Calculated properties

Formula; Symmetry; System; Theory; Remark; Result; experiment
monoclinic NbTaO₅; P2₁/m; (001) plane strained biaxially by +1.5%; PET-OMAD-S (machine-learned potential); -; "strain energy 7.336 meV per atom; average in-plane stress (σ_xx + σ_yy)/2 (tensile > 0) 5.899 GPa"; -
GaAlB2N4; Amm2; +1% uniaxial strain along [100]; r²SCAN; -; mean atomic volume 8.3 Å³/atom; -
SrYbMg4Bi4; C2/m; -; SevenNet-0 (machine-learned potential); -; mean atomic volume 31.8 Å³/atom; -
B20 CoSi; -; (001) plane strained biaxially by +1%; r²SCAN; -; "strain energy 2.843 meV per atom; average in-plane stress (σ_xx + σ_yy)/2 (tensile > 0) 4.377 GPa"; -
rhombohedral Al₃GaO₆; R-3; -; HSE06@PBE; -; calculated smallest direct gap 6.598 eV; Al3GaO6 (alloy, R-3c): band gap 7.88 eV (film, XPS energy-loss onset)
tetragonal TiZrBa₂O₆; P4/mmm; (001) plane strained biaxially by +1%; GGA-PBE; -; "a 5.889 Å; lattice constant c 4.134 Å; mass density 5.904 g/cm^3; mean nearest-neighbour (NN) spacing 2.217 Å; min. Zr–1NN distance 2.067 Å; first-shell Zr bond distance (max.) 2.145 Å"; -
rhombohedral AlBN₂; R3m; under 5 GPa; LDA; -; "average electronic part of the relative permittivity 4.798; zero-frequency electronic refractive index (directional average) 2.190; signed birefringence (n_ε − n_ω) -0.006"; -
rhombohedral Bi₂Te₃; R-3m; (0001) plane strained biaxially by +1.6%; GFN1-xTB (tight binding); -; lowest ω_opt(Γ) (< 0 if imaginary) 42.73 1/cm; -
Pb3STe2; Cmcm; -; PBEsol0; -; calculated band gap E_g 1.26 eV; -
CdO; -; 2D sheet, strained +2.4% along both in-plane axes; PBE+D3(BJ); -; "largest normal-mode wavenumber at the simulation cell's Brillouin-zone center 435.9 1/cm; strain energy 13.60 meV per atom; average in-plane stress σ_2D (+ tensile, − compressive) 1.696 N/m"; -
monoclinic Ti₃Zr₂HfN₆; Cm; -; SCAN; doubtful: it includes the strain energy of another functional's geometry; formation enthalpy -1.95 eV per atom; -
rock-salt InN; -; +1.6% strain along [001], no Poisson relaxation; GGA-PBE; doubtful; near-Fermi-level density of states (DOS, window half-width ≈ 0.2 eV) 0.022 states/eV per atom; -
rhombohedral Hf₂ZnMgO₆; R3; (0001) plane strained biaxially by -2.4%; GLLB-SC; -; effective mass of electrons 0.49 m_0; -
W2S3Te; P-3m1; P3m1 order with 5% unlike pairs; vdW-DF-cx; doubtful: it includes the strain energy of another functional's geometry; energy per atom referenced to the P3m1-ordered phase with 20% unlike pairs 5.272 meV per atom; -
zinc-blende AlP; F-43m; uniaxially strained by +0.75% along [001]; LDA; -; mean atomic volume 20.2 Å³/atom; -
cubic Mg₂Si; Fm-3m; -; r²SCAN; -; "a 6.328 Å; mass density 2.010 g/cm^3; mean nearest-neighbour (NN) spacing 2.740 Å"; a = 6.353 Å (295 K, powder X-ray diffraction), density 1.94 g/cm³ (fluorite, 293 K)
Zn6SSe5; P3m1; -; GGA-PBEsol; -; mean atomic volume 21.9 Å³/atom; -
orthorhombic Cu₂CsBr₃; Cmcm; -; GLLB-SC; -; effective mass of electrons 0.39 m_0; -
C15 Al₂Sc; -; -; SCAN; -; mean atomic volume 18.0 Å³/atom; -
trigonal Al₂AsSb; P3m1; -; GW (G₀W₀@PBE); -; calculated band gap E_g 1.00 eV; -
orthorhombic Rb₃NaH₄; Pmmm; -; HSE06@PBE; -; calculated band gap E_g 3.31 eV; -
tetragonal PdCo₃Fe₄; P4/mmm; -; GGA-PBE; -; total magnetic moment per atom 2.06 μB per atom; -
trigonal TiO₂; P3₂21; -; GGA-PBEsol; -; mean atomic volume 19.6 Å³/atom; TiO2 (P42/mnm): volume 10.38 Å³/atom (diffraction)
B2 MoW; -; -; r²SCAN; -; "near-Fermi-level density of states (DOS, window half-width ≈ 0.2 eV) 0.476 states/eV per atom; average v_F 6.582 10⁵ m/s; E − E(Ama2) -107.0 meV per atom"; -